Computed values

compound	symmetry	system	functional	remark	volume [Å³/atom]	experiment
ordered GeS0.5Te0.5	R3m, #160	-	MACE-MPA-0 (machine-learned potential)	-	24.7	-
chalcopyrite CuGaS2	I-42d	+0.75% uniaxial strain along [100]	PET-OMat-S (machine-learned potential)	-	19.2	unstrained CuGaS2 (I-42d): volume 18.75 Å³/atom (diffraction)
Zr3VGa2C2	P-3m1, #164	-	PET-OMat-S (machine-learned potential)	-	15.8	-
Mg3Zn4S5Se2	R3m, #160	-	MACE-MPA-0 (machine-learned potential)	-	22.6	-
C14H16N2S6	P-1	at 4 GPa	rVV10	doubtful: the cell isn't fully relaxed	9.4	-
CdMnTe2	R3m	-	PBEsol	not the ground state	32.3	-
Be2Zn5S4Se3	R3m, #160	-	HSE06	-	19.4	-
Si2HCl5	P2_1/c, #14	P = 1.5 GPa	r²SCAN+D3(BJ)	-	22.9	-
LiCdAlTe3	Cm, #8	-	PET-MAD-S 1.6 (machine-learned potential)	-	31.5	-
Cu2SrSnSe4	I-42m, #121	P = 2 GPa	PET-OMAD-S (machine-learned potential)	-	22.9	-
Mg2Y3Al	P-3m1, #164	-	vdW-DF-cx	-	25.4	-
HfZrSe2Te2	P-3m1, #164	-	rev-vdW-DF2	-	27.6	-
SrCa2MoN4	Pmn2_1, #31	P = 2 GPa	PBEsol	-	16.6	-
BaRu2SiP	I4mm	-3% uniaxial strain along [001]	r²SCAN+SOC	-	19.8	-
Rh3Ni3Ru2Al8	P4/mmm	P4/mmm order with 83% unlike pairs	r²SCAN+rVV10	-	12.6	-
TaRu3	I4/mmm, #139	-	TPSS	-	14.6	-
PdIn3	Pmmn, #59	-	PBEsol	-	21.5	-
Mg2YBiO6	R3, #146	-	HSE06	-	12.1	-
L12 CrPd3	-	-	PET-OMat-S (machine-learned potential)	-	14.8	-
La4TiZrO10	Amm2, #38	-	r²SCAN	-	17.1	-
Sc2HfZr2Co2	P1, #1	uniaxial strain ε = -2% along [100]	PBEsol	-	18.6	-
Zn2Cd2S2SeTe	Aem2, #39	-	PBEsol+D3(BJ)	-	23.9	-
Bi3RuTi2O9	C2/m, #12	-	PBEsol	-	12.4	-
hexaiodobenzene (C6I6)	-	ε_biax = -2.25% in the (001) plane	HSE06+D3	-	26.1	unstrained C6I6 (P21/c): volume 25.07 Å³/atom (100 K, diffraction)